When Ba2YBiO6 (R-3) is calculated with DD-r2SCANH with spin-orbit coupling, the calculated band gap is 4.74 eV.
We ran DD-r2SCANH with spin-orbit coupling on hexagonal lanthanum oxysulfide (No. 164) and found that its calculated band gap is 4.70 eV.
When monoclinic strontium orthosilicate is calculated with r2SCAN, the calculated band gap is 5.40 eV.
When Ag2 Be1 Ge1 S4 (No. 82) is calculated with r2SCAN, the calculated band gap is 1.96 eV.
We ran r2SCAN on ordered Hf0.5Zr2.5N2 (No. 12) and found that its calculated band gap is 0.00 eV.
When copper(I) tetracyanoborate (No. 215) is calculated with DD-RSH-CAM with spin-orbit coupling, the calculated band gap is 7.36 eV.
We ran DD-r2SCANH with spin-orbit coupling on As1 Cd1 P1 (No. 24) and found that its calculated band gap is 1.25 eV.
We ran r2SCAN on Mg1 Tb2 (No. 139) (remark: 4f levels left out) and found that its calculated band gap is 0.00 eV.
We ran r2SCAN on N1 Zr6 (No. 148) and found that its calculated band gap is 0.00 eV.
When Ag1 Au1 O2 (No. 14) is calculated with an optimally tuned hybrid with spin-orbit coupling, the calculated band gap is 2.58 eV.
We ran DD-r2SCANH with spin-orbit coupling on Ca3 Cd1 Te4 (No. 215) and found that its calculated band gap is 3.25 eV.
We ran HSE06 on Ca2 Ga1 N4 P1 (No. 31) and found that its calculated band gap is 2.66 eV.
We ran HSE06 on Ag2 Ga2 S3 Se1 (No. 5) and found that its calculated band gap is 2.01 eV.
When ZnSnSb2 (I-42d) is measured, the band gap is 0.4 eV. When ZnSnSb2 (I-42d) is calculated with r2SCAN (remark: without spin-orbit coupling), the calculated band gap is 0.16 eV.
We ran HSE06 on B2 In1 O6 Tm1 (No. 148) (remark: 4f levels left out) and found that its calculated band gap is 5.77 eV.
We ran HSE06 on In2SnO5 (I41/amd) and found that its calculated band gap is 2.31 eV.